{"formula": "rhombohedral sodium silver iridium chloride NaAg2IrCl6", "sg": "R-3, No. 148", "xc": "r2SCAN", "Ir–Cl nearest-neighbor distance [Å]": 2.36, "Ag–Cl nearest-neighbor distance [Å]": 2.61, "Na–Cl nearest-neighbor distance [Å]": 2.80}
{"formula": "tetragonal Hf6ZnIn intermetallic", "sg": "P4/mmm, No. 123", "xc": "r2SCAN", "reflectance at 450 nm [%]": 55, "reflectance at 550 nm [%]": 62, "reflectance at 633 nm [%]": 63, "reflectance at 650 nm [%]": 62}
{"formula": "monoclinic sodium manganese neptunium chloride Na2MnNpCl8", "sg": "P2/m, No. 10", "xc": "r2SCAN+U", "normalized first moment of the occupied Cl 3p projected density of states about the VBM [eV]": -2.28}
{"formula": "monoclinic potassium aluminum phosphide KAlP", "sg": "C2/m, No. 12", "xc": "r2SCAN", "K 3p electron count per atom (filled states)": 6.0, "normalized first moment of the occupied K 3p projected density of states about the VBM [eV]": -15.36, "Al 3p electron count per atom (filled states)": 1.9, "P 3p electron count per atom (filled states)": 4.2, "normalized first moment of the occupied P 3p projected density of states about the VBM [eV]": -2.96}
{"formula": "monoclinic scandium platinum aluminum silicide ScPtAlSi", "sg": "C2/m, No. 12", "xc": "r2SCAN", "elastic constant C44 [GPa]": 96.3, "elastic constant C55 [GPa]": 69.1, "elastic constant C66 [GPa]": 70.6, "elastic constant C15 [GPa]": 2.5, "elastic constant C25 [GPa]": 6.3, "elastic constant C35 [GPa]": 13.3}
{"formula": "Hf2Ag3Au", "sg": "P4mm", "xc": "r2SCAN", "total DOS at the Fermi energy calculated with SOC [per eV per atom]": 0.31}
{"formula": "hexagonal SrHg3 intermetallic", "sg": "P63/mmc, No. 194", "xc": "r2SCAN", "remark": "metallic, and in good metals electrons carry most of the heat", "Wiedemann–Franz electronic thermal conductivity at room temperature [W m⁻¹ K⁻¹]": 18, "ratio of bulk to shear moduli (K/G)": 4.11, "P-wave velocity VP [km s⁻¹]": 2.15, "transverse sound velocity [km s⁻¹]": 0.92, "average elastic wave velocity vm [km s⁻¹]": 1.04, "Debye temp. [K]": 103, "lower limit of lattice thermal conductivity [W m⁻¹ K⁻¹]": 0.25}
{"formula": "double perovskite Sr2CrSbO6", "sg": "C2/m, No. 12", "xc": "r2SCAN+U", "energy above the hull (EAH) [meV atom⁻¹]": 0.0, "mass density [g cm⁻³]": 6.03, "E_form (SOC) [eV atom⁻¹]": -2.614}
{"formula": "cubic AuAsF6", "sg": "Ia-3, No. 206", "xc": "HSE06", "theoretical band-gap energy [eV]": 2.54}
{"formula": "MgPd2In4", "sg": "R-3m", "xc": "r2SCAN", "imaginary part of the dielectric constant due to interband transitions at 0.5 eV": 94, "imaginary part of the dielectric constant due to interband transitions at 0.75 eV": 54, "imaginary part of the dielectric constant due to interband transitions at 1 eV": 34, "imaginary part of the dielectric constant due to interband transitions at 1.25 eV": 27, "imaginary part of the dielectric constant due to interband transitions at 1.5 eV": 18, "imaginary part of the dielectric constant due to interband transitions at 2 eV": 8.4}
{"formula": "monoclinic BaSb2As", "sg": "C2/m, No. 12", "xc": "r2SCAN+rVV10", "average interband ε₂ between 800 and 2500 nm": 6.5}
{"formula": "triclinic Zn4Ga4Al3 intermetallic", "sg": "P-1, No. 2", "xc": "r2SCAN", "width of the hyperbolic region [eV]": 0.00, "average interband ε₂ between 800 and 2500 nm": 74}
{"formula": "Au8AlSn2", "sg": "C2/m", "xc": "r2SCAN", "Re(ε) at 633 nm": -18, "Im(ε) at 633 nm": 19}
{"formula": "Tl2Hg3Se4", "sg": "C2/c", "xc": "r2SCAN+rVV10", "mh* (12° from c*) [m_0]": 0.70, "hole effective mass along the b axis [m_0]": 1.2, "effective mass of holes at 12° to the a-axis [m_0]": 1.5}
{"formula": "orthorhombic MnSiPO", "sg": "Pmc21, No. 26", "xc": "HSE06", "theoretical minimum direct band gap [eV]": 1.14}
{"formula": "tetragonal HgFe(SCN)4", "sg": "I-4, No. 82", "xc": "r2SCAN", "ratio of bulk to shear moduli (K/G)": 1.93, "P-wave velocity VP [km s⁻¹]": 2.24, "transverse sound velocity [km s⁻¹]": 1.24, "average elastic wave velocity vm [km s⁻¹]": 1.38, "Debye temp. [K]": 151, "lower limit of lattice thermal conductivity [W m⁻¹ K⁻¹]": 0.35}
{"formula": "monoclinic zinc vanadium molybdenum oxide ZnVMoO4", "sg": "C2/c, No. 15", "xc": "r2SCAN", "avg. spin mag. moment per V (own + induced) [μB]": 1.94, "avg. spin mag. moment per Mo (own + induced) [μB]": 2.5}
{"formula": "tetragonal manganese palladium telluride Mn3Pd12Te", "sg": "P4/mmm, No. 123", "xc": "r2SCAN", "Mn–Pd nearest-neighbor distance [Å]": 2.74, "Pd–Pd nearest-neighbor distance [Å]": 2.75, "Pd–Te nearest-neighbor distance [Å]": 2.78}
{"formula": "trigonal V4Fe3Ru2 intermetallic", "sg": "P-3m1, No. 164", "xc": "r2SCAN", "magnetic moment [Bohr magnetons per atom]": 0.62}
{"formula": "orthorhombic Sc6Ru5Ir intermetallic", "sg": "Immm, No. 71", "xc": "r2SCAN", "λ_dip (reflectance) [nm]": 660, "reflectance at the dip minimum [%]": 29}
{"formula": "rhombohedral potassium sodium gallium hydride KNaGa2H8", "sg": "R-3m, No. 166", "xc": "r2SCAN", "cell volume per atom [Å3/atom]": 13.3}
{"formula": "trigonal barium platinum tungsten oxide BaPtWO6", "sg": "P312, No. 149", "xc": "HSE06", "theoretical minimum direct band gap [eV]": 3.33, "theoretical band gap with SOC [eV]": 3.03, "theoretical SOC-corrected minimum direct gap [eV]": 3.04}
{"formula": "rhombohedral cesium lutetium chloride Cs3Lu2Cl9", "sg": "R-3c, No. 167", "xc": "r2SCAN+rVV10 shifted to the HSE06 gap", "RI at 589 nm (polarization ⊥ c)": 1.75, "refractive index nc at 589 nm": 1.73}
{"formula": "Y(OH)3", "sg": "R-3", "xc": "r2SCAN", "cell volume per atom [Å3/atom]": 10.3, "observed": "Y(OH)3 (P63/m): volume 8.59 Å³/atom (diffraction)"}